{"formula": "CdZn5S5Se", "sg": "P3m1, no. 156", "xc": "RS-DDH", "calculated electronic band gap [eV]": 2.7}
{"formula": "Li2HgGeS2Se2", "sg": "Fmm2, no. 42", "case": "biaxial ε∥ = -1%, (001) plane", "xc": "GLLB-SC", "effective mass of electrons [m₀]": 0.21}
{"formula": "MoWN2", "sg": "P-6m2", "xc": "r²SCAN-L", "DOS within ~0.4 eV of EF [states/eV per atom]": 0.581}
{"formula": "V4C2SnPb", "sg": "P-6m2", "xc": "PBEsol", "Hill shear modulus [GPa]": 78.71, "VRH-averaged elastic modulus E [GPa]": 200.9, "elastic tensor component C11 [GPa]": 259.3, "elastic tensor component C12 [GPa]": 102.6, "elastic tensor component C13 [GPa]": 93.84, "elastic tensor component C33 [GPa]": 246.8}
{"formula": "YAuSnS3", "sg": "Cmcm, no. 63", "case": "biaxial ε∥ = -0.75%, (001) plane", "xc": "r2SCAN", "a-axis length [Å]": 4.018, "b [Å]": 14.04, "lattice constant c [Å]": 10.23, "mass density [g/cm³]": 5.760, "average nearest-neighbor distance [Å]": 2.518, "distance from gold to the closest atom in its first coordination shell [Å]": 2.334}
{"formula": "Nb4Mo8IrRh3", "sg": "Cm, no. 8", "xc": "TM", "DOS within ~0.4 eV of EF [states/eV per atom]": 1.088}
{"formula": "BaSbTe2F", "sg": "P21/c, no. 14", "case": "in the BaSbSe2F lattice", "xc": "rVV10", "DOS within ~0.4 eV of EF [states/eV per atom]": 0.280}
{"formula": "Pb2B2SiO7", "sg": "P-421m", "xc": "SCAN", "hole effective mass (harmonic mean over directions) [m₀]": 1.792}
{"formula": "MnIr2Zn", "sg": "Fm-3m, no. 225", "xc": "LDA", "remark": "not the ground state", "calculated electronic band gap [eV]": 0.0}
{"formula": "ordered In0.25Al0.75P0.25Sb0.75", "sg": "R3m, no. 160", "xc": "LDA", "cell volume per atom [Å3/atom]": 28}
{"formula": "α-silver gallium oxide", "xc": "GLLB-SC", "hole effective mass (harmonic mean over directions) [m₀]": 0.901}
{"formula": "FeCo8", "sg": "I4/mmm, no. 139", "case": "+1% axial strain in the [110] direction", "xc": "PBEsol", "a-axis length [Å]": 7.407, "lattice constant c [Å]": 3.460, "mass density [g/cm³]": 9.227, "average nearest-neighbor distance [Å]": 2.431, "distance from cobalt to the closest atom in its first coordination shell [Å]": 2.416, "maximum distance from Co to its first-shell neighbors [Å]": 2.503}
{"formula": "CoIr3", "sg": "Pm-3m, no. 221", "xc": "MS2", "calculated electronic band gap [eV]": 0.0}
{"formula": "AgNCO", "sg": "R3m, no. 160", "xc": "HSE06", "calculated minimum direct band gap [eV]": 3.395}
{"formula": "NiGaSi2O6", "sg": "R3, no. 146", "xc": "CHGNet 0.3.0 (machine-learned potential)", "cell volume per atom [Å3/atom]": 9}
{"formula": "ordered PbCdS0.5Se1.5", "sg": "Cm, no. 8", "case": "in the Pb2Zn2SSe3 lattice", "xc": "PBEsol", "average nearest-neighbor distance [Å]": 2.700, "mean bond length between the Cd site and its 5 nearest neighbours [Å]": 2.661}
{"formula": "Pd4In2SnSb", "sg": "Pm", "xc": "PBEsol+DMFT", "largest long-lived d-shell local moment in the paramagnetic state [μ_B]": 0.000, "maximum instantaneous local moment of a d shell [μ_B]": 0.703, "mass enhancement m*/m": 1.006}
{"formula": "NiPd5", "sg": "C2/m", "xc": "r2SCAN", "mass density [g/cm³]": 11.35, "average nearest-neighbor distance [Å]": 2.709, "a-axis length [Å]": 4.725, "b [Å]": 8.213, "lattice constant c [Å]": 4.720, "β angle of the conventional unit cell [°]": 109.3}
{"formula": "Ti2CrRuN4", "sg": "P-6m2, no. 187", "xc": "LAK", "remark": "doubtful: it includes the strain energy of another functional's geometry", "heat of formation [eV/atom]": -0.6}
{"formula": "ZrPt6Ag", "sg": "P4/mmm, no. 123", "xc": "MS-PBEl", "DOS within ~0.2 eV of EF [states/eV per atom]": 0.828}
{"formula": "Ti5NbC3", "sg": "P31m, no. 157", "xc": "HSE06", "DOS within ~0.2 eV of EF [states/eV per atom]": 0.527}
{"formula": "NaTiHfTe4", "sg": "Cm, no. 8", "xc": "r2SCAN", "mean bond length between the Ti site and its 6 nearest neighbours [Å]": 2.830}
{"formula": "MgZn6Se5Te2", "sg": "R3m, no. 160", "xc": "PET-OMAD-S (machine-learned potential)", "elastic tensor component C44 [GPa]": 19.48, "νH": 0.313, "longitudinal acoustic velocity (polycrystalline average) [km/s]": 4.053, "S-wave velocity of the polycrystalline material [km/s]": 2.113, "Debye temperature ΘD from the average sound velocity [K]": 242.3}
{"formula": "SrMg2Ti2O7", "sg": "Cm, no. 8", "case": "Cm configuration, 50% heteroatomic pairs", "xc": "rigid-ion Morse (force field)", "remark": "doubtful", "energy difference ΔE with respect to the Imm2 ordered configuration [meV/atom]": 151.6}
{"formula": "La3V2O7", "sg": "I4/mmm, no. 139", "xc": "PBEsol", "remark": "not the ground state; doubtful", "cell volume per atom [Å3/atom]": 12}
{"formula": "ScBiO3", "sg": "C2/m, no. 12", "xc": "HSE06", "cell volume per atom [Å3/atom]": 14, "measured": "ScBiO3 (C2): volume = 13.73 Å³/atom (diffraction)"}
{"formula": "CsHgScF6", "sg": "P312", "xc": "r2SCAN", "remark": "doubtful: two programs disagree under PBEsol", "hole effective mass (harmonic mean over directions) [m₀]": 6.333}
{"formula": "Ta8Ru3Zn", "sg": "P4/mmm", "case": "at 12 GPa", "xc": "r2SCAN", "ΔV/V [%]": -4.625}
{"formula": "silicon ditelluride (SiTe2)", "sg": "P63/mmc, no. 194", "xc": "TPSS", "remark": "doubtful", "DOS within ~0.2 eV of EF [states/eV per atom]": 0.581}
{"formula": "Fe6CoSi", "sg": "P4/mmm", "case": "+1.5% biaxial strain in the (110) plane", "xc": "PBEsol", "cell volume per atom [Å3/atom]": 11}
{"formula": "Mg6SeS2Te3", "sg": "P31m, no. 157", "case": "biaxial ε∥ = -0.5%, (0001) plane", "xc": "HSE06", "cell volume per atom [Å3/atom]": 28}
{"formula": "Co5Si", "sg": "P-3m1, no. 164", "xc": "PBEsol", "calculated electronic band gap [eV]": 0.0}